Simulation summary

Within HSE06, TaWC (tantalum tungsten carbide) (Cm) is found to have an E_form of -0.43 eV atom⁻¹.

Within r2SCAN, ordered Ge0.375Si0.625C (P3m1) (remark: doubtful) is found to have a phonon thermal conductivity along the c-axis at room temperature of 95.43 W/(m K).

Ni3Sn4 (C2/m) (at 5 GPa) was studied in PBEsol (remark: without LO-TO splitting), where its highest Γ-point phonon frequency equals 266 cm⁻¹.

Within HSE06, NbSbP2O10 (P4mm) (biaxially strained by -1.6% in the (001) plane) is found to have a computed minimum direct band gap of 3.777 eV.

CaFe2Si2 (calcium iron silicide) (I4/mmm) (+1% uniaxial deformation along [100]) was studied in PBEsol, where its minimum optical phonon frequency ω_min at the Γ point (imaginary modes negative) equals 192.4 cm⁻¹.

Within LDA, Pb2GaNbO6 (I4/m) (remark: doubtful) is found to have a hole effective mass (harmonic mean over directions) of 0.468 m_0.

MgZrN2 (magnesium zirconium nitride) (Pnma) was studied in PET-OMat-S (machine-learned potential), where its average volume per atom equals 13.5 Å³/atom.

Within r2SCAN-L, MgHf2C (magnesium hafnium carbide) (P6_3/mmc) is found to have an E_form of -0.54 eV atom⁻¹.

Within HISS, ordered Na0.5Li1.5BeTeS (Cm) is found to have a highest Γ-point phonon frequency of the simulation cell of 608.5 cm⁻¹.

Ga4AlPAs4 (R3m) was studied in HSE06, where its computed minimum direct band gap equals 1.573 eV.

Ir7In intermetallic (Fm-3m) was studied in SCAN (remark: doubtful), where its density of electronic states g(E) within roughly 0.2 eV on either side of the Fermi level equals 0.691 states/eV per atom.

CsAlSe2 (cesium aluminum selenide) (Ama2) was studied in PBEsol, where its E_form equals -1.15 eV atom⁻¹.

Within PET-OMat-S+D3(BJ) (machine-learned potential), HgZn2S3 (mercury zinc sulfide) (R3m) is found to have a stiffness matrix element C44 of 23.61 GPa, a Hill-averaged Poisson ratio of 0.330, an aggregate compressional wave velocity VP of 4.319 km/s, a polycrystalline shear wave velocity of 2.175 km/s and a Debye temperature from elastic constants of 261.3 K.

Within PET-OMat-S+D3(BJ) (machine-learned potential), InBiO4 (indium bismuth oxide) (P2/c) is found to have a lattice thermal conductivity at room temperature, averaged over x, y and z of 10.30 W/(m K) and an average κL at room temperature (isotopically pure) of 10.31 W/(m K).

Within r2SCAN+D3(BJ), CsCdBiBr6 (cesium cadmium bismuth bromide) (P312) is found to have an average volume per atom of 40.7 Å³/atom.

Al5InAs3P3 (P3m1) was studied in SevenNet-l3i5 (machine-learned potential) (remark: without LO-TO splitting), where its highest Γ-point phonon frequency equals 416 cm⁻¹.

Within HSE06, Pt2Pd2Zn (Immm) is found to have a computed electronic band gap of 0.00 eV.

ZrRuSi2 (zirconium ruthenium silicide) (R-3m) was studied in HSE06, where its Debye temperature from elastic constants equals 456.9 K.

Within PBEsol+DMFT, hexagonal niobium diboride is found to have a long-time d-shell moment in the paramagnet (maximum over sites) of 0.029 μB, a maximum instantaneous local moment of a d shell of 1.678 μB and a mass enhancement m*/m of 1.063.

In3AlP4 (R3m) was studied in r2SCAN, where its E_form equals -0.45 eV atom⁻¹.

Within HSE12s, MnInAl intermetallic (P4_2/mmc) (remark: not the ground state; doubtful) is found to have a minimum optical phonon frequency ω_min at the Γ point (imaginary modes negative) of -35.32 cm⁻¹.

BaMgTe2 (barium magnesium telluride) (P4/mmm) was studied in WC (remark: doubtful: the cell and its end members may not have kept one structure), where its enthalpy of mixing ΔH_mix from the Fm-3m end members BaTe and MgTe equals 217.0 meV per atom.

Within HSEsol, MnP-type nickel monogermanide (+1% uniaxial deformation along [001]) is found to have a computed electronic band gap of 0.00 eV.

Within PET-MAD-S 1.6 (machine-learned potential), post-perovskite calcium metastannate is found to have an average volume per atom of 12.2 Å³/atom. In experiments on CaSnO3 (Pm-3m), the volume is 10.97 Å³/atom (diffraction).